Calculated properties

compound & space group & case & theory & remark & V/N [Å³/atom] & experimental value \\
\hline
manganese monoxide & #8 & - & rigid-ion Morse (force field) & doubtful & 14.0 & MnO (Fm-3m): volume 10.99 Å³/atom (diffraction) \\
Ba3Sn5 & Cmcm & - & PET-MAD-S 1.6 (machine-learned potential) & - & 35.5 & volume 34.51 Å³/atom (diffraction) \\
Pb₄GaTaO₈ & #65 & at 4 GPa & PET-MAD-S 1.6 (machine-learned potential) & - & 13.9 & - \\
ScRh5Sb & P4/mmm & - & HSE & - & 16.1 & - \\
NaBaHgBi & #216 & - & PET-OMAD-S (machine-learned potential) & - & 32.2 & - \\
HfTiS₃Se & #6 & +1.5% biaxial strain in the (100) plane & HSE06+D3 & - & 22.3 & - \\
Sn₄GeSiC₂ & #6 & +4.5% uniaxial strain along [100] & SevenNet-l3i5 (machine-learned potential) & - & 24.5 & - \\
ordered PuAs₀.₇₅P₀.₂₅ & #221 & - & CHGNet 0.3.0 (machine-learned potential) & - & 24.1 & - \\
Co₆TiSi₄ & #187 & - & PET-OMat-S (machine-learned potential) & - & 11.7 & - \\
IrNi₃Cu₄ & #35 & - & MACE-MPA-0 (machine-learned potential) & - & 12.0 & - \\
BaAl₂ZrO₆ & #14 & at 5 GPa & rigid-ion Morse (force field) & - & 12.8 & - \\
Pb₇SnS₆Se₂ & #12 & -1% biaxial strain in the (100) plane & GGA-PBEsol & - & 25.9 & - \\
AgCuSnTe3 & P21/m & +1.6% uniaxial strain along [100] & GGA-PBEsol & - & 25.4 & - \\
CBrN & R3m & - & DFT-LDA & - & 19.0 & - \\
Hg₈Ag & #139 & - & PET-OMAD-S (machine-learned potential) & doubtful: it relaxed to a cell whose proportions differ from the given one's by over 8% & 21.8 & - \\
ordered ZnSe₀.₅Te₀.₅ & #160 & R3m order with 25% unlike pairs & r²SCAN & - & 25.6 & - \\
α-niobium dioxide & - & +0.5% biaxial strain in the (001) plane & vdW-DF3-opt1 & - & 11.8 & unstrained NbO2 (I41/a): volume 11.72 Å³/atom (diffraction) \\
NaBaZnSb & F-43m & - & GGA-PBEsol & - & 29.9 & - \\
Cu₂CdIn₂Se₅ & #8 & - & r²SCAN & - & 25.4 & - \\
ramsdellite titania & - & -1.2% uniaxial strain along [001] & GGA-PBEsol & - & 11.2 & unstrained TiO2 (Pnma): volume 11.43 Å³/atom (diffraction) \\
Zr₃TiSb₂As₂ & #156 & P3m1 order with 20% unlike pairs & r²SCAN & - & 21.6 & - \\
RuCoNiCu₂Al₅ & #38 & -1.2% uniaxial strain along [001] & GGA-PBEsol & - & 12.3 & - \\
ScPdSb₂ & #129 & - & r²SCAN & - & 21.6 & - \\
La2Se2HF & P-6m2 & - & PET-MAD-S 1.6+D3(BJ) (machine-learned potential) & - & 20.3 & - \\
chalcopyrite magnesium germanium phosphide & - & +3% biaxial strain in the (001) plane & HSE & - & 22.3 & - \\
RuPd3Ir2Si3 & Amm2 & - & PET-OMat-S (machine-learned potential) & - & 14.4 & - \\
Pb₄SnS₂Se₃ & #166 & -2% biaxial strain in the (0001) plane & r²SCAN & - & 27.3 & - \\
MoRh₃Al₂ & #123 & +1.5% uniaxial strain along [001] & r²SCAN & - & 13.7 & - \\
AcCd₂BiO₆ & #146 & R3 order with 71% unlike pairs & GGA-PBEsol & - & 15.2 & - \\
CsRbLi₂Cd₂Te₄ & #21 & - & GGA-PBEsol & - & 31.9 & - \\
AgGaSTe & #156 & - & rev-vdW-DF2 & - & 23.6 & - \\
EuCu₄Sn₂ & #140 & - & GGA-PBEsol & - & 17.6 & - \\